First-principles data

chalcopyrite CuAlS2 (I-42d), +4.5% shear strain between [100] and [001] by HSE06 => calculated band gap 3.14 eV [expt.: unstrained CuAlS2 (I-42d): band gap = 3.45 eV]
Tl3ClBr2 (P-3m1) by LDA => lowest optical phonon at the zone centre (negative if imaginary) 37.45 cm⁻¹
AgHfNbC (P2/m) by r2SCAN => calculated band gap 0.00 eV
C18H10Cl2As2O4 (P21/c) by HSE06+D3(BJ) => formation energy -0.10 eV per atom
FePtCuNi2 (Cm), R3m ordering, 20% unlike pairs by EAM (force field) => volume 11.9 Å³ per atom
Hf5Sc2N3 (R-3m), on the lattice of Hf5Tl2N3 by PBEsol => density of states within about 0.2 eV of the Fermi level 0.712 states/eV per atom
trigonal selenium (P3121), uniaxial strain ε = +4.5% along [11-20] by LDA (remark: doubtful: it relaxed to a cell whose proportions differ from the given one's by over 8%) => volume 23.4 Å³ per atom [expt.: unstrained Se (P3221): volume = 27.10 Å³/atom (diffraction)]
Bi2InS4I (C2/m), (001) biaxial strain, ε = +3% by r2SCAN => lattice constant a 13.10 Å, lattice constant b 4.073 Å, lattice constant c 9.845 Å, density 5.661 g/cm³, mean distance to the nearest neighbour 2.715 Å, shortest distance from I to its first shell of neighbours 3.470 Å